Compound  Symmetry  Case  measured  Theory  Result
LiGaO₂  No. 122  -  LiGaO2 (Pna21): volume = 10.75 Å³/atom (diffraction)  DFT (r2SCAN)  mean atomic volume 10.7 Å³/atom
La₃NiO  No. 62  -  -  DFT (r2SCAN)  rigidity modulus 24 GPa; tensile modulus 63 GPa
HfTi₃Ir₄GeSb₃  No. 111  -  -  DFT (r2SCAN)  mean atomic volume 19.2 Å³/atom
Si₃P₄  No. 11  -  -  DFT (r2SCAN)  mean atomic volume 30.0 Å³/atom
NiS  No. 198  -  NiS (phase not stated): bulk modulus = 156 GPa  r2SCAN, Reuss's bound at 300 K  Reuss bulk modulus KR at 300 K (r2SCAN) 77.2 GPa
IrAl₄  No. 12  start: r²SCAN  -  G₀W₀@r2SCAN  τe at 2 eV (G₀W₀) 15.2 fs; electron inelastic mean free path λ at 2 eV in the G0W0 approximation 6.2 nm; G0W0 hole lifetime at 2 eV 7.6 fs; inelastic mean free path (IMFP) of 2 eV holes from G₀W₀ 3.1 nm; electron inelastic mean free path λ at 5 eV in the G0W0 approximation 2.3 nm
Sc2HfN3  P-3m1  -  -  DFT (r2SCAN)  density 7.51 g/cc; signed distance to the hull of all other phases (positive above) 13 meV per atom; energy of cohesion 6.95 eV per atom; Fermi-level density of states 0.17 per eV per atom
Cs2SnO3  Cmcm  temperature: 300  -  DFT (r2SCAN)  κph ∥ c (300 K, BTE, r2SCAN) 2.28 W m-1 K-1